Simulation summary

[r²SCAN] CaSb2O4 in Pbcm: ΔE_f = -2.02 eV per atom
[r²SCAN] Ac8Rh3Pd21 in P4/mmm, No. 123: ΔE_f = -0.66 eV per atom
[r2SCAN+rVV10] MgAl2SiP4 in Pmn21, No. 31: net spin moment = 0.00 μ_B/atom
[r²SCAN] HfPt6Sn in R-3m, No. 166: average volume per atom = 16.2 Å^3/atom
[HSE06] MnHf2O5 in Cmcm, No. 63: calculated E_g = 4.62 eV
[r²SCAN] CdSiAs2 in Pna21, No. 33: calculated E_g = 1.22 eV [expt.: CdSiAs2 (I-42d): band gap = 1.6 eV]
[r²SCAN] MnBe2P2 in Pnnm, No. 58: net spin moment = 0.00 μ_B/atom
[r²SCAN] Gd2Hf3(100) surface in Cmcm, No. 63: surface formation energy = 0.70 J/m²
[r²SCAN] Sc8ThGe2S8 in Cmcm, (130) surface: surface formation energy = 0.74 J/m²
[r2SCAN+rVV10] Zn2Ni(BF4)2F6 in R-3: K_0 = 39 GPa
[PBEsol] Bi3O4F in I23, No. 197: shear modulus G = 29 GPa, E = 71 GPa
[r2SCAN+rVV10] KTl5In6Se12(100) surface in P4/nbm, No. 125: surface formation energy = 0.33 J/m²
[r2SCAN+U] CsTlW2O8 in P-3, No. 147: K_0 = 13 GPa
[r²SCAN] CsNa2VS4 in I-42m, No. 121: calculated E_g = 1.69 eV
[r²SCAN] Ba3Cu2Sc2O5Te2(001) surface in I4/mmm, No. 139: surface formation energy = 0.71 J/m²
[r²SCAN] LiTa3Os4 in I41/amd, No. 141: ΔE_f = -0.37 eV per atom
[r²SCAN] Mo2Sn30Ge15Si15Bi2 in P1, No. 1: average volume per atom = 28.5 Å^3/atom
[r²SCAN] SmNi3Ge3(116) surface in I4/mmm, No. 139, ISPIN = 1: electron work function = 4.20 eV
[r2SCAN+rVV10] Ba2La3As3S2 in I4/mmm, No. 139: average volume per atom = 30.6 Å^3/atom
[r²SCAN] Rb2Hf6N9 in R-3: K_0 = 113 GPa
[r²SCAN] Na10TaGaP6 in Pc, No. 7: D_calc = 2.84 g cm⁻³, energy relative to the most stable decomposition products = -6 meV atom⁻¹, E_coh per atom = 2.93 eV per atom
[a hydrogen-like model (on r2SCAN+rVV10's band mass)] Cu2BeSiTe4 in Pmn21, No. 31, point defect H_i (remark: a hydrogen-like estimate): acceptor ionization energy = 0.04 eV, depth of the defect's deepest level from the nearer band edge = 0.04 eV
[r2SCAN+rVV10] chalcopyrite MgSiAs2(110) surface: ionization potential = 5.49 eV
[HSE06] La3CuO2S3 in Pnma, No. 62: calculated E_g = 1.83 eV